DFT-r2SCAN run on Ti2PbO (Cmcm) finished: volume = 17 Å3/atom
r2SCAN+rVV10 run on Li5IrPd4In6 (F-43m), (110) surface finished: γ_surf = 1.1 J/m²
r2SCAN+rVV10 run on AcOBr (001) surface (P4/nmm) finished: γ_surf = 0.3 J/m²
HSE06, as a correction to r2SCAN+rVV10 run on Li2CdSiSe4 (010) surface (Pmn2_1), against: water finished: IP (HSE06) = 6.31 eV, HSE06 electron affinity = 3.13 eV
DFT-r2SCAN run on Be7C2N2 (211) surface (Fd-3m) finished: γ_surf = 2.8 J/m²
DFT-r2SCAN run on TaAg6Al2 (I4/mmm) finished: total magnetic moment per atom = 0.0 μ_B/atom
DFT-r2SCAN run on CsLuSi4Te10 (I-4) finished: formation energy per atom = -0.4 eV per atom
DFT-r2SCAN run on (SF6)(F2) (R-3) finished: ε∞ (r2SCAN) = 1.75
DFT-HSE06 run on OsSbAs (Pmn2_1) finished: theoretical band gap Eg = 1.1 eV
DFT-r2SCAN run on TlHf2S4 (Pnma), (100) surface finished: r²SCAN adsorption energy E_ads of molecularly adsorbed H2 = -0.14 eV
DFT-r2SCAN run on tausonite (SrTiO3) finished: volume = 12 Å3/atom; vs experiment: volume = 11.91 Å³/atom (diffraction)
DFT-r2SCAN run on Ba6Pd5 (11-20) surface (R-3) finished: γ_surf = 0.5 J/m²
DFT-r2SCAN run on Ca5Sb3 (P63/mcm) finished: formation energy per atom = -1.2 eV per atom
DFT-r2SCAN run on Ir2FeAl (110) surface (Fm-3m) finished: work function Φ = 5.0 eV
r2SCAN+rVV10 run on PbHg10Ge4Te20 (I-4), Cu interstitial (Cu(i)) finished: ΔV_rel(Cu_i) = 23.6 Å3, change in total magnetization of the cell upon insertion of one Cu atom = 0.00 μB
DFT-r2SCAN run on V17S32 (P-3m1) (remark: the magnetic order is undecided) finished: maximum local magnetic moment = 1.79 μB, spontaneous magnetization = 0.28 T, min(E_non-FM) − EFM = 0.0 meV per magnetic atom
DFT-HSE06 run on HfAl4C4 (P-3m1) finished: theoretical minimum vertical gap between the valence and conduction bands = 1.34 eV, theoretical SOC-corrected band gap = 0.44 eV
DFT-r2SCAN run on In4TiRu(BO3)6 (P-1) finished: total magnetic moment per atom = 0.0 μ_B/atom
DFT-r2SCAN run on MoPt2 (015) surface (Immm) finished: γ_surf = 2.5 J/m²
DFT-r2SCAN run on NbBO4 (I41/amd) finished: bulk modulus B0 = 279 GPa
DFT-r2SCAN run on Dy2Pt2O7 (Imma) finished: formation energy per atom = -2.2 eV per atom
DFT-r2SCAN run on Y2PtSb2 (R3m) finished: theoretical density = 7.67 g cm⁻³, energy relative to the most stable decomposition products = 48 meV/atom, cohesive energy of the solid = 5.13 eV per atom, total density of states (TDOS) at EF = 0.10 per eV per atom
DFT-PBEsol run on NaCaTa2N4 (0001) surface (R-3m) finished: γ_surf = 1.0 J/m²
DFT-HSE06 run on BaSnN2 (P2_12_12_1) finished: theoretical minimum vertical gap between the valence and conduction bands = 2.67 eV, theoretical SOC-corrected band gap = 2.63 eV
DFT-r2SCAN run on Sc4Ta2C5 (C2/m), dilute O solute finished: ΔH_sol(O on C site) = -6.42 eV, ΔH_sol(O on C site) at saturation = 0.33 eV, volume change per O atom substituting for C = -4.2 Å3
DFT-r2SCAN run on Rh4AuSb12 (301) surface (Im-3) finished: γ_surf = 0.7 J/m²
r2SCAN+rVV10 run on NaMg2AlTe4 (P-42m) finished: total magnetic moment per atom = 0.0 μ_B/atom
DFT-r2SCAN run on CaGaAlO4 (Imma) finished: G = 46 GPa, elastic modulus = 126 GPa
an optimally tuned hybrid run on NaHoCd2O4 (Cmmm) (remark: 4f levels left out) finished: theoretical band gap Eg = 2.4 eV
the study of a defect (r2SCAN+rVV10, against HSE06's band edges) run on SbAs3Se6 (P2_1/m), H interstitial (H(i)) finished: defect formation energy E_f (EF at midgap, most favorable chemical potentials) = 1.13 eV
DFT-r2SCAN run on CoRu2Si3 (P2_12_12_1) finished: G = 103 GPa, elastic modulus = 268 GPa
DFT-r2SCAN run on La4Y26HgN30 (Pmmm) finished: volume = 16 Å3/atom